DFT results

Q: What does PBEsol give for yttrium gallium aluminum nitride (YGaAl3N5) (space group #44)?
A: The hole mass (harmonic mean over directions) is 1.196 m_e.

Task: estimate the HSE06 result for magnesium beryllium sulfide (Mg3BeS4) (space group #166).
Answer: calculated band gap 3.18 eV

Task: estimate the PBEsol result for lead tin selenide (Pb7SnSe8) (space group #123).
Answer: bulk modulus 54 GPa

Q: What does mTASK give for Pb4 S1 Se3 (space group #166)?
A: The calculated band gap is 1.35 eV.

Q: What does MACE-MPA-0+D3(BJ) (machine-learned potential) give for Ca2 Ge3 O10 Si1 (space group #2)?
A: The energy of formation is -2.51 eV/atom.

Task: estimate the r2SCAN result for Al1 As1 P1 Tl1 (space group #160).
Answer: energy of formation -0.23 eV/atom

Q: What does mTASK give for As1 Be1 K2 P1 Rb2 (space group #160) (-3% uniaxial strain along [11-20])?
A: The calculated smallest direct gap is 3.823 eV.

Task: estimate the PBEsol result for zirconium oxide (Zr4O) (space group #221).
Answer: lowest optical phonon at the zone centre (negative if imaginary) 156.5 cm⁻¹

Task: estimate the LDA result for TlVOBr3Cl (space group P1).
Answer: energy of formation -1.49 eV/atom

Q: What does PBEsol give for Sb1 Se1 Y2 (space group #123)?
A: The elastic Debye temperature is 297.1 K.

Q: What does HSE06 give for Ir2CuZn5 intermetallic (space group #139) (on the lattice of Ni2CuZn5)?
A: The density of states within about 0.2 eV of the Fermi level is 0.318 states/eV per atom.

Q: What does HISS give for LaAu4Pd (space group F-43m)?
A: The density of states within about 0.2 eV of the Fermi level is 0.476 states/eV per atom.

Task: estimate the HISS+SOC result for CsKOsO4 (space group I-4).
Answer: calculated band gap 3.27 eV

Task: estimate the r2SCAN result for Sc2InAlN4 (space group P4mm).
Answer: mean electron mass 0.31 m_e

Task: estimate the TPSS result for KNaLiSb (space group R3m) (remark: doubtful: it includes the strain energy of another functional's geometry).
Answer: energy of formation -0.50 eV/atom

Q: What does r2SCAN give for strontium zinc oxide (SrZnO2) (space group #152)?
A: The calculated band gap is 2.74 eV.
In the lab, SrZnO2 (Pnma) shows a band gap of 3.95 eV (nanostructure, optical absorption edge).

Q: What does GLLB-SC give for H5 I2 N1 (space group #44)?
A: The mean electron mass is 0.39 m_e.

Q: What does PBEsol+DMFT give for vanadium lead oxide (VPbO2) (space group #166) (+1% uniaxial strain along [1-100])?
A: The calculated band gap is 0.00 eV.

Task: estimate the TASK result for Ge1 Pb4 Sn3 (space group #38) (-2.4% biaxial strain in the (010) plane).
Answer: calculated band gap 0.00 eV

Q: What does r2SCAN give for 8H-ZnS (space group P63mc) (-3.6% biaxial strain in the (10-10) plane, other dimensions held)?
A: The energy relative to the unstrained cell is 31.32 meV/atom and the mean in-plane stress, positive in tension is -7.661 GPa.

Task: estimate the PBEsol result for indium bismuth nitride (In4BiN3) (space group #215).
Answer: longitudinal speed of sound in a polycrystal 3.834 km/s, transverse speed of sound in a polycrystal 1.424 km/s and elastic Debye temperature 177.8 K

Task: estimate the PBEsol result for VMoSi4 (space group C2/m).
Answer: density of states within about 0.4 eV of the Fermi level 0.334 states/eV per atom, shear modulus (Hill average) 160.9 GPa, Young's modulus (Hill average) 381.3 GPa, Poisson's ratio (Hill average) 0.185, longitudinal speed of sound in a polycrystal 8.652 km/s and transverse speed of sound in a polycrystal 5.378 km/s

Q: What does PBEsol give for barium bromide (Ba2Br5) (space group #72) (-2.25% biaxial strain in the (001) plane, other dimensions held)?
A: The calculated band gap is 0.00 eV.

Q: What does vdW-DF-C09 give for Ta4P4TeSe3 (space group C2) (remark: doubtful: it includes the strain energy of another functional's geometry)?
A: The energy of mixing from TaPSe and TaPTe in the Immm structure is 18.07 meV/atom.